## CsRbIn2Br6 (space group Cm)
PET-OMat-S+D3(BJ) (machine-learned potential) results
transverse wave speed cT in a polycrystalline solid: 0.945 km s⁻¹
θD from the mean sound velocity: 90.81 K

## Ni2AuZn3 (space group P4/mmm)
HISS results
remark: without LO-TO splitting
maximum zone-center phonon frequency (no LO-TO splitting): 243 cm-1

## Ba2MnO3 (space group Immm)
DFT (r2SCAN) results
calculated density: 6.083 g/cc
average nearest-neighbour interatomic distance: 2.214 Å
lattice constant a: 3.902 Å
lattice constant b: 3.998 Å
cell length c: 13.21 Å
average nearest-neighbor distance at the 7-coordinate Ba site: 2.772 Å

## Zn2Ga2O5 (space group R3m)
r²SCAN+D4 results
volume per atom: 10.8 A^3/atom

## Ga8TeSe7 (space group P3m1), +0.75% [11-20] uniaxial strain
DFT (LDA) results
theoretical Eg (direct): 0.418 eV

## In2PAs (space group P-4m2)
DFT-PBEsol results
lattice constant a: 4.233 Å
cell length c: 11.95 Å
calculated density: 5.205 g/cc
average nearest-neighbour interatomic distance: 2.583 Å

## MnS2 (space group R-3m)
vdW-DF-cx results
volume per atom: 17.1 A^3/atom
experiment: MnS2 (Pa-3): volume = 18.76 Å³/atom (diffraction)

## HfZrSnC (space group P63mc)
MACE-MPA-0 (machine-learned potential) results
VRH shear modulus G: 96.66 GPa
VRH-averaged elastic modulus E: 242.4 GPa
single-crystal elastic constant C11: 294.3 GPa
single-crystal elastic constant C12: 118.9 GPa
single-crystal elastic constant C13: 92.14 GPa
single-crystal elastic constant C33: 283.8 GPa

## Mg3La3AlGa2Si3 (space group C2)
AM05 results
remark: doubtful: it includes the strain energy of another functional's geometry
formation energy: -0.41 eV/atom

## TiPdAl (space group P63/mmc)
PET-OMAD-S (machine-learned potential) results
formation energy: -0.70 eV/atom

## ZrO2 (space group P42/nmc), +1% uniaxial strain along [001]
DFT (LDA) results
theoretical bandgap: 3.98 eV
experiment: unstrained ZrO2 (tetragonal, P42/nmc): band gap = 5.8 eV

## L12 Fe3Al (space group Pm-3m)
PBEsol+SOC results
electronic density of states near the Fermi level (within about 0.4 eV): 0.712 states/eV per atom
maximum spin magnetic moment on a single atom: 2.327 μ_B
maximum absolute m_orb over all atomic sites: 0.061 μ_B
experiment: Fe3Al (Fm-3m): ordered moment = 1.46 μB (for Fe, Fe II site, average)